First-principles data

Cd<sub>9</sub>Nb<sub>7</sub>Zr<sub>2</sub> [P4/mmm, #123] was studied in DFT (r2SCAN), where its volume equals 20.4 Å³ per atom. NaBiTe2 [R-3m] was studied in r2SCAN+rVV10, where its magnetic moment equals 0.00 μB per atom. InNb<sub>2</sub>Ta<sub>2</sub> [I4/mmm, #139] was studied in DFT (r2SCAN), where its logarithmic mean energy of the phonons that couple in r2SCAN equals 13.7 meV, its London penetration depth without defects in r2SCAN equals 65 nm, its coherence length without defects in r2SCAN equals 172 nm, its spread of the superconducting gap over the Fermi surface in r2SCAN equals 70 % and its product of λ and the phonons' mean square energy in r2SCAN equals 148 meV². Within DFT (r2SCAN), Ge<sub>6</sub>Ho<sub>2</sub>Ni [Cmce, #64] (NM calculation) is found to have a formation energy of -0.59 eV per atom. A (100)-oriented surface of laurite (ruthenium disulphide) was studied in DFT (r2SCAN), where its ionization energy equals 5.18 eV. Mg2Cu6Si3 [Ibam] was studied in DFT (r2SCAN), where its magnetic moment equals 0.00 μB per atom. ordered SnAs<sub>1.5</sub>P<sub>0.5</sub> [Imm2, #44] was studied in DFT (r2SCAN), where its calculated band gap equals 1.07 eV. NbO<sub>6</sub>Ta<sub>2</sub>Y [Cmcm, #63] was studied in DFT (r2SCAN), where its density equals 8.35 g/cm³, its energy above competing phases equals 38 meV/atom and its cohesive energy equals 7.33 eV/atom. Ir<sub>2</sub>MnSe<sub>4</sub> [C2/m, #12] was studied in Boltzmann equation in r2SCAN, where its share of the lattice thermal conductivity that is tunnelling between modes at 300 K by the Boltzmann equation in r2SCAN equals 2.22 % and its mean width of the phonons, as a share of their frequency, at 300 K by the Boltzmann equation in r2SCAN equals 1.54 %. AlGe<sub>2</sub>N<sub>4</sub> [I-42d, #122] was studied in DFT (r2SCAN) (remark: the magnetic order is undecided), where its largest atomic moment equals 0.21 μB, its magnetisation equals 0.15 T, its size of the spin polarisation at Fermi level equals 100 % and its lead of parallel spins over the best other order equals 3 meV per magnetic atom. Within hybrid DFT (HSE06), Dy<sub>2</sub>MgN<sub>6</sub>Ta<sub>2</sub>W [Cmcm, #63] (remark: 4f levels left out) is found to have a calculated band gap of 1.04 eV. Within SCAN, rutile vanadium dioxide [P4<sub>2</sub>/mnm, #136] is found to have a calculated least direct gap of 0.40 eV. Within DFT (r2SCAN), dysprosium iron boride (DyFeB₄) [P2/m, monoclinic] (remark: 4f moments left out; the magnetic order is undecided) is found to have a largest atomic moment of 1.62 μB, a magnetisation of 0.10 T, a size of the spin polarisation at Fermi level of 1 % and a lead of parallel spins over the best other order of 0.0 meV per magnetic atom. Al<sub>10</sub>As<sub>7</sub>Ga<sub>5</sub>Sb<sub>8</sub> [C2, #5] was studied in r2SCAN+rVV10, where its magnetic moment equals 0.00 μB per atom. Within DFT (r2SCAN), Be<sub>4</sub>Cu<sub>3</sub>Ni [I4/mmm, #139] is found to have a magnetic moment of 0.00 μB per atom. Au<sub>3</sub>Ba<sub>2</sub>Ga<sub>5</sub> [Ibam, #72] was studied in DFT (r2SCAN), where its volume equals 22.6 Å³ per atom. Within hybrid DFT (HSE06), Ba<sub>4</sub>BrI<sub>3</sub>K<sub>8</sub>SSe<sub>11</sub>Y<sub>4</sub> [P2<sub>1</sub>/m, #11] is found to have a calculated least direct gap of 2.74 eV. Within hybrid DFT (HSE06), thortveitite (scandium disilicate) is found to have a volume of 11.5 Å³ per atom. As measured, Sc2Si2O7 (C2/m) has a volume of 11.47 Å³/atom (diffraction). A (331)-oriented surface of AuGa<sub>2</sub>Li [Fm-3m, #225] was studied in DFT (r2SCAN), where its work function equals 3.67 eV. Within DFT (r2SCAN), a (100)-oriented surface of AlIr<sub>2</sub>Sb<sub>3</sub>Te<sub>2</sub> [Pc, #7] (remark: may be polar) is found to have a surface energy of 0.80 J/m². Nb5O8F7 [C2/m] was studied in r2SCAN+rVV10, where its volume equals 15.3 Å³ per atom. Ti2Zn3Al3 [Pmmm] was studied in DFT (r2SCAN), where its shear modulus equals 86 GPa and its Young's modulus equals 208 GPa. Within DFT (r2SCAN), BiF<sub>3</sub>H<sub>8</sub>N<sub>2</sub>PbTe<sub>2</sub> [R3m, #160] is found to have a calculated band gap of 1.62 eV. Within DFT (r2SCAN), ordered NiGa<sub>0.75</sub>Al<sub>0.25</sub> [Im-3m, #229] is found to have a magnetic moment of 0.00 μB per atom. Within r2SCAN+rVV10, As<sub>3</sub>Cs<sub>2</sub>P<sub>4</sub>Tl [Cmc2<sub>1</sub>, #36] is found to have a bulk modulus of 15 GPa. Within r2SCAN+rVV10, AgCu<sub>3</sub>Mg<sub>4</sub>Sb<sub>4</sub> [I-4c2, #120] is found to have a magnetic moment of 0.00 μB per atom. A (01-13)-oriented surface of InSb<sub>2</sub>Se<sub>4</sub>Te<sub>2</sub>Tl<sub>3</sub> [P3m1, #156] was studied in DFT (r2SCAN), where its surface energy equals 0.20 J/m². A (10-12)-oriented surface of IrLiMo<sub>3</sub>O<sub>8</sub> [P6<sub>3</sub>mc, #186] was studied in r2SCAN+U (remark: may be polar), where its surface energy equals 1.80 J/m². Mn3N [P6322] was studied in DFT (r2SCAN), where its volume equals 11.8 Å³ per atom. Mg<sub>5</sub>Pt<sub>5</sub>Sb [P3m1, #156] was studied in r2SCAN+rVV10, where its shear modulus equals 28 GPa and its Young's modulus equals 77 GPa. Within DFT (r2SCAN), a (03-1)-oriented surface of Co<sub>2</sub>Ni<sub>13</sub> [P-1, #2] is found to have a work function of 4.92 eV. Bi<sub>2</sub>Cl<sub>3</sub>LaO<sub>3</sub> [P4/nmm, #129] (wavelength: 248, thickness: 2000, diameter: 80, bias: 5, gap: HSE06, bands: semilocal) was studied in a photodiode's simulation (drift-diffusion, with HSE06's gap and AMSET on r2SCAN's bands), where its photodiode bandwidth equals 1.38 GHz, its quantum efficiency at 248 nm equals 100 %, its bandwidth-efficiency product equals 1.38 GHz and its saturation current density equals 339.5 A/cm².